First-principles data

r2SCAN+D3(BJ)+SOC gives a sheet of HfZrSnS6 [R3] (3 layers) an EA of 5.87 eV.
DFT-HSE06 gives the neutral Ga_{i} defect in GaBP2 [Pm, #6] (24-atom host supercell) a calculated largest gap near E_F of 0.955 eV and a calculated energy of the lowest unoccupied state relative to the highest occupied state of 0.000 eV.
As measured, SrSeO4 (P21/c) has a volume of 14.52 Å³/atom (diffraction). DFT-PBEsol gives monazite-type strontium selenate a mean atomic volume of 14.4 A^3/atom.
MVS predicts that potassium hexachloroniobate(IV) (K2NbCl6) [P-3m1, #164] has an electronic DOS in a window of about ±0.4 eV centered on the Fermi energy of 0.760 states/eV per atom.
DFT-r2SCAN gives the (10-10) face of ordered Na0.5Li0.5NbSe2 [P-3m1, #164] (film thickness 9.1 Å) an E_surf of 1.07 J/m^2.
HISS predicts that the (0001) face of Nb3N2 [R-3c, #167] (film thickness 10.3 Å) has a WF of 5.01 eV.
DFT (LDA) gives the neutral V_{P} defect (next to 3 Ga and 1 In) in InGa2P3 [P2, #3] (24-atom host supercell) (remark: doubtful) a total magnetic moment per cell of 0.130 μB and a maximum local spin moment of 0.032 μB.
DFT (LDA) gives the O_{N} defect (next to 3 Sc and 3 Ti) in Sc3Ti5N8 [R-3m, #166] (12.5% O substitution) an electronic DOS in a window of about ±0.4 eV centered on the Fermi energy of 0.378 states/eV per atom.